Formula & Symmetry & System & Functional & Remark & Result & lab value \\
\hline
MoWNb & P3m1 & - & DFT-PBEsol & - & average DOS within approximately ±0.2 eV of the Fermi level 0.490 states/eV per atom; mean magnitude of the group velocity on the Fermi surface 7.701 10⁵ m/s & - \\
fct iron platinum & - & - & WC & - & average DOS within approximately ±0.2 eV of the Fermi level 0.628 states/eV per atom; mean magnitude of the group velocity on the Fermi surface 5.319 10⁵ m/s; spin polarisation of the electronic states near the Fermi level -39.79 %; largest single-site spin moment (m_max) 2.892 μ_B & ordered moment = 2.8 μB (for Fe, by neutron diffraction, on a bulk sample) \\
Janus PtSSe & - & - & LDA (VWN) & doubtful & average DOS within approximately ±0.2 eV of the Fermi level 0.168 states/eV per atom & - \\
anti-NiAs-type niobium nitride & - & (101̄0) surface plane, d_slab = 10.2 Å & r2SCAN+rVV10 & - & average DOS within approximately ±0.2 eV of the Fermi level 0.397 states/eV per atom & - \\
TaNbN2 & P-3m1 & - & DFT-PBEsol & - & average DOS within approximately ±0.2 eV of the Fermi level 0.283 states/eV per atom; mean magnitude of the group velocity on the Fermi surface 4.448 10⁵ m/s & - \\
ordered Mo₀.₇₅W₀.₂₅Si₂ & Immm & (010) surface plane, d_slab = 7.8 Å & DFT-PBE & - & average DOS within approximately ±0.2 eV of the Fermi level 0.545 states/eV per atom & - \\
Ta₃B₂ & P4/mbm & - & DFT-r2SCAN & - & average DOS within approximately ±0.2 eV of the Fermi level 0.264 states/eV per atom & - \\
RhRu₂ & C2/m & (001) surface plane, d_slab = 12.3 Å & DFT-PBEsol & - & average DOS within approximately ±0.2 eV of the Fermi level 1.147 states/eV per atom & - \\
Ta2Si & I4/mcm & (101) surface, 5.9 Å film & DFT (LDA) & - & average DOS within approximately ±0.2 eV of the Fermi level 0.874 states/eV per atom & - \\
CoCu4 & C2/m & (100) surface, 7.3 Å film & DFT-PBEsol & - & average DOS within approximately ±0.2 eV of the Fermi level 0.875 states/eV per atom; spin polarisation of the electronic states near the Fermi level -55.81 %; largest single-site spin moment (m_max) 1.526 μ_B & - \\
Ti₃CN₂ & P3̄m1 & - & DFT-PBE & - & average DOS within approximately ±0.2 eV of the Fermi level 0.394 states/eV per atom & - \\
NiAs-type vanadium phosphide & - & (112̄0) surface plane, d_slab = 11.0 Å & DFT-r2SCAN & - & average DOS within approximately ±0.2 eV of the Fermi level 0.854 states/eV per atom & - \\
NbTiO₄ & I4̄m2 & (100) surface plane, d_slab = 7.8 Å & DFT (LDA) & - & average DOS within approximately ±0.2 eV of the Fermi level 0.189 states/eV per atom & - \\
molybdenum (Mo) & Im3̄m & (001) surface plane, d_slab = 6.3 Å & DFT-PBE & - & average DOS within approximately ±0.2 eV of the Fermi level 1.304 states/eV per atom & - \\
Y2Mn2AlSb & Amm2 & (010) surface, 7.9 Å film & DFT-PBEsol & - & average DOS within approximately ±0.2 eV of the Fermi level 0.851 states/eV per atom; spin polarisation of the electronic states near the Fermi level -40.27 %; largest single-site spin moment (m_max) 3.249 μ_B & - \\
CsK3 & P4/mmm & (110) surface, 11.3 Å film & DFT (LDA) & doubtful & average DOS within approximately ±0.2 eV of the Fermi level 0.655 states/eV per atom & - \\
EuGe2-type barium disilicide & - & (112̄0) surface plane, d_slab = 10.2 Å & DFT-PBE & - & average DOS within approximately ±0.2 eV of the Fermi level 0.321 states/eV per atom & - \\
B2 CoHf & Pm3̄m & - & DFT-PBEsol & - & average DOS within approximately ±0.2 eV of the Fermi level 1.047 states/eV per atom; mean magnitude of the group velocity on the Fermi surface 3.558 10⁵ m/s; largest single-site spin moment (m_max) 0.708 μ_B & - \\
Ti₂CSi & Imm2 & - & DFT-PBEsol & - & average DOS within approximately ±0.2 eV of the Fermi level 0.891 states/eV per atom; mean magnitude of the group velocity on the Fermi surface 2.086 10⁵ m/s & - \\
iron tetraboride (FeB₄) & Pnnm & (010) surface plane, d_slab = 5.3 Å & DFT-PBE & - & average DOS within approximately ±0.2 eV of the Fermi level 0.386 states/eV per atom; spin polarisation of the electronic states near the Fermi level -42.41 %; largest single-site spin moment (m_max) 0.814 μ_B & - \\
FeB-type titanium monosilicide & Pnma & (010) surface plane, d_slab = 3.6 Å & DFT (LDA) & - & average DOS within approximately ±0.2 eV of the Fermi level 0.921 states/eV per atom & - \\
CrB & Cmcm & (001) surface, 7.2 Å film & DFT-PBEsol & - & average DOS within approximately ±0.2 eV of the Fermi level 0.839 states/eV per atom; spin polarisation of the electronic states near the Fermi level 14.79 %; largest single-site spin moment (m_max) 1.293 μ_B & - \\
NiHfSi₂ & Pmn2₁ & - & DFT-PBEsol & - & average DOS within approximately ±0.2 eV of the Fermi level 0.280 states/eV per atom & - \\
HfTiN2 & Pmmn & - & DFT-r2SCAN & - & average DOS within approximately ±0.2 eV of the Fermi level 0.350 states/eV per atom & - \\
MoTiN₂ & P6̄m2 & (112̄0) surface plane, d_slab = 5.7 Å & DFT-PBE & - & average DOS within approximately ±0.2 eV of the Fermi level 0.718 states/eV per atom & - \\
CaMn2Ge2 & I4/mmm & (100) surface, 5.9 Å film & DFT-PBE & - & average DOS within approximately ±0.2 eV of the Fermi level 0.667 states/eV per atom; spin polarisation of the electronic states near the Fermi level -27.14 %; largest single-site spin moment (m_max) 3.213 μ_B & - \\
delta′-dititanium nitride & - & (001) surface plane, d_slab = 11.0 Å & DFT-PBEsol & - & average DOS within approximately ±0.2 eV of the Fermi level 0.606 states/eV per atom & - \\
AlPd & P2₁3 & (001) surface plane, d_slab = 4.9 Å & DFT-PBEsol & - & average DOS within approximately ±0.2 eV of the Fermi level 0.539 states/eV per atom & - \\
iron antimonate (FeSbO₄) & - & (110) slab, thickness t ≈ 7 Å (ordered-cell indices), Se substitution at the outermost O sites & DFT-PBE & doubtful & average DOS within approximately ±0.2 eV of the Fermi level 0.376 states/eV per atom; spin polarisation of the electronic states near the Fermi level -78.32 %; largest single-site spin moment (m_max) 3.766 μ_B & - \\
L21 Ni₂MnSb & - & (110) surface plane, d_slab = 6.3 Å & RPBE & - & average DOS within approximately ±0.2 eV of the Fermi level 0.810 states/eV per atom; spin polarisation of the electronic states near the Fermi level -17.02 %; largest single-site spin moment (m_max) 4.193 μ_B & - \\
molybdenum phosphide (MoP) & P6̄m2 & (112̄0) surface plane, d_slab = 9.7 Å & RPBE & - & average DOS within approximately ±0.2 eV of the Fermi level 0.885 states/eV per atom & - \\
IrPt & Pmmn & - & DFT-PBEsol & - & average DOS within approximately ±0.2 eV of the Fermi level 1.104 states/eV per atom; mean magnitude of the group velocity on the Fermi surface 3.990 10⁵ m/s & - \\